Calculated properties

## PdNiSn4 [P4/mmm], pressurized to 6 GPa
r2SCAN+rVV10 results
mean density of states in a window of roughly ±0.2 eV centred on EF: 0.351 states/eV per atom

## chalcopyrite BeSnP2
PET-OMAD-S (machine-learned potential) results
atomic volume: 19.5 Å³/atom

## PdIr2Si2 [P-3m1]
OFR2 results
mean density of states in a window of roughly ±0.2 eV centred on EF: 0.549 states/eV per atom

## InScTi2Ag2 [I4mm]
HSE06 results
atomic volume: 19.1 Å³/atom

## InGa3P3As [P3m1]
PET-MAD-S 1.6 (machine-learned potential) results
atomic volume: 22.2 Å³/atom

## Li2Ge4Sb5As [Cm]
PBEsol results
lowest optical phonon frequency at Γ (imaginary shown as negative): 27.45 cm-1

## Sc3In2GaN6 [P-3m1]
r2SCAN results
remark: without LO-TO splitting
highest Γ-point phonon frequency: 647 cm-1

## L10 AuCu [P4/mmm]
GW (G0W0 from PBE) results
remark: doubtful
avg. Fermi velocity vF: 10.36 10⁵ m/s

## KTlTeSe4 [Cm], under biaxial strain of +2.4% in the (001) plane, other dimensions fixed
HSE06 results
calculated energy band gap: 1.41 eV

## Li2HfCl6 (lithium hexachlorohafnate) [R-3], -1% [11-20] uniaxial strain
r2SCAN+rVV10 results
energy difference ΔE with respect to the unstrained lattice: 0.335 meV per atom
σ_uniaxial (tensile > 0): -0.491 GPa

## Gd2ScInO [P4/mmm]
PBEsol+U results
remark: not the ground state
mean density of states in a window of roughly ±0.2 eV centred on EF: 0.592 states/eV per atom
near-EF spin polarization: 5.51 %
largest local spin magnetic moment μ_spin: 6.987 μ_B

## SbS2 [C2/m]
r2SCAN+D3(BJ) results
shortest S–neighbor distance in the first coordination shell: 2.061 Å
maximum first-shell bond length around sulfur: 2.721 Å

## TiN (titanium(III) nitride), (001) plane strained biaxially by +1.5%
PET-MAD-S 1.6 (machine-learned potential) results
atomic volume: 9.8 Å³/atom
measured: unstrained TiN (Fm-3m): volume 9.49 Å³/atom (diffraction)

## Ca3Pt4Zn [I4/mmm]
r2SCAN results
remark: without LO-TO splitting
highest Γ-point phonon frequency: 268 cm-1

## Gd2Co2Si5Ge [Amm2]
r2SCAN results
magnetic moment: 1.39 μB per atom

## Y2CoRu3P4 [C222]
PET-OMat-S (machine-learned potential) results
lowest optical phonon frequency at Γ (imaginary shown as negative): 94.80 cm-1